| crystal | space group | system | theory | remark | result | lab value |
|---|---|---|---|---|---|---|
| Li2TlAsO4 | I-42m | - | SevenNet-0 (machine-learned potential) | - | Voigt–Reuss–Hill shear modulus 10.19 GPa; VRH-averaged elastic modulus E 28.37 GPa; C11 65.70 GPa; C12 49.65 GPa; C13 28.86 GPa; C33 56.42 GPa | - |
| Pb3CdS2Se2 | R3m | +3.6% shear strain between [11-20] and [1-100] | LDA | without LO-TO splitting | top zone-centre optical mode 235 cm-1 | - |
| Zr5Co4Cu | P4/mmm, No. 123 | - | SG4 | - | average DOS within approximately ±0.2 eV of the Fermi level 1.109 states/eV per atom; Voigt–Reuss–Hill shear modulus 39.47 GPa; VRH-averaged elastic modulus E 109.2 GPa; C11 209.6 GPa; C12 140.3 GPa; C13 120.8 GPa | - |
| Ca3ZnO4 | I4/mmm, No. 139 | - | vdW-DF | - | ΔHf -2.82 eV atom⁻¹ | - |
| orthorhombic barium silicide | Pnma, No. 62 | (010)-plane biaxial strain: +1.6% | PBEsol | - | lowest zone-centre optic mode frequency (negative when imaginary) 53.75 cm-1 | - |
| BaNiZn | P6_3/mmc, No. 194 | - | HSE03 | - | theoretical band-gap energy 0.00 eV | - |
| Sr2As2O2Te3 | C2/m | - | SevenNet-l3i5 (machine-learned potential) | - | lowest zone-centre optic mode frequency (negative when imaginary) 43.34 cm-1 | - |
| MgGa2GeN4 | Pmm2, No. 25 | - | LDA | - | ΔHf -0.73 eV atom⁻¹ | - |
| Zr2TiO | C2/c, No. 15 | - | HSE06 | - | volume per atom 16.4 Å³ per atom | - |
| KNaZn2Sb2 | P-3m1, No. 164 | - | WC | - | average electron effective mass 0.06 m_0 | - |
| Co2HfSi2 | I4/mmm, No. 139 | - | PET-MAD-S 1.6 (machine-learned potential) | - | volume per atom 13.1 Å³ per atom | - |
| Ti4NiCu | P4/mmm, No. 123 | - | PET-OMat-S (machine-learned potential) | - | ΔHf -0.22 eV atom⁻¹ | - |
| Mo2O3 (dimolybdenum trioxide) | R-3c, No. 167 | - | LDA | - | average DOS within approximately ±0.4 eV of the Fermi level 0.177 states/eV per atom | - |
| Mg2GeO4 | Cmc21 | - | rigid-ion Morse (force field) | - | volume per atom 9.6 Å³ per atom | Mg2GeO4 (Fd-3m): volume 10.01 Å³/atom (diffraction) |
| Sr3BrCl5 | Amm2, No. 38 | - | HSE06 | - | average electron effective mass 0.49 m_0 | - |
| Zn5STe4 | I-4, No. 82 | - | Stillinger-Weber (force field) | without LO-TO splitting | top zone-centre optical mode 412 cm-1 | - |
| PdAu2Sn4 | R-3m | +2% uniaxial strain along [0001] | r2SCAN | without LO-TO splitting | top zone-centre optical mode 161 cm-1 | - |
| In2GeO | I-42d | - | PBEsol | - | average DOS within approximately ±0.2 eV of the Fermi level 0.109 states/eV per atom; Voigt–Reuss–Hill shear modulus 16.63 GPa; VRH-averaged elastic modulus E 46.14 GPa; C11 74.07 GPa; C12 62.81 GPa; C13 62.26 GPa | - |
| ZnS (zinc(II) sulfide) | P3m1, No. 156 | (10-10)-plane biaxial strain: +2% | PET-MAD-S 1.6 (machine-learned potential) | - | strain energy 6.642 meV/atom; mean biaxial stress (tension positive) 2.632 GPa | - |
| Ba2SrAs2 | P-3m1 | +1.5% biaxial strain in the (0001) plane, other dimensions held | LDA | - | lowest zone-centre optic mode frequency (negative when imaginary) 71.14 cm-1 | - |
| LaSbO4 | I41/a | - | HISS | without LO-TO splitting | top zone-centre optical mode 794 cm-1 | - |
| Pd2PtAl3 | P4/mmm, No. 123 | - | PBEsol | - | volume per atom 14.2 Å³ per atom | - |
| HfTaGaC | P-3m1 | - | HSE06 | - | C33 303.9 GPa; C44 135.2 GPa; Hill-averaged Poisson ratio 0.216; speed of sound (longitudinal, polycrystalline) 5.347 km/s; polycrystalline shear wave velocity 3.219 km/s; elastic Debye temperature θD 428.2 K | - |
| TaNb3C4 | Pm-3m | - | PBEsol | - | volume per atom 11.0 Å³ per atom | - |
| Ba2TlTaO6 | Fm-3m, No. 225 | - | PBEsol | - | theoretical band-gap energy 2.57 eV | - |
| InGaN2 | P-4m2, No. 115 | at p = 5 GPa | B3PW91 | - | theoretical band-gap energy 1.84 eV | In0.5Ga0.5N (alloy, wurtzite, P63mc): band gap 1.75 eV (film, 295 K, optical absorption) |
| Ta2Ge | I4/mmm | - | HISS | - | volume per atom 16.8 Å³ per atom | - |
| Co6ZnGaSn4 | P6/mmm, No. 191 | with the lattice vectors of Co6ZnGaGe4 | PET-OMat-S (machine-learned potential) | without LO-TO splitting | top zone-centre optical mode 427 cm-1 | - |
| Ba2HfS2Se2 | I4/mmm | -1.2% biaxial strain in the (001) plane | DD-r²SCANH | - | theoretical band-gap energy 1.74 eV | - |
| Cs2Rb2KNa3S4 | Fmm2 | - | r2SCAN | - | average distance d_avg from K to the 4 nearest atoms 3.018 angstrom | - |
| CsAgF2 | R-3m, No. 166 | - | r2SCAN | - | lowest zone-centre optic mode frequency (negative when imaginary) 62.75 cm-1; average electronic part of the relative permittivity 2.228; orientationally averaged refractive index in the long-wavelength limit 1.493; extraordinary minus ordinary refractive index 0.007 | - |
| Au2MnGeSe4 | I-42m | - | r2SCAN | - | theoretical band-gap energy 0.00 eV | - |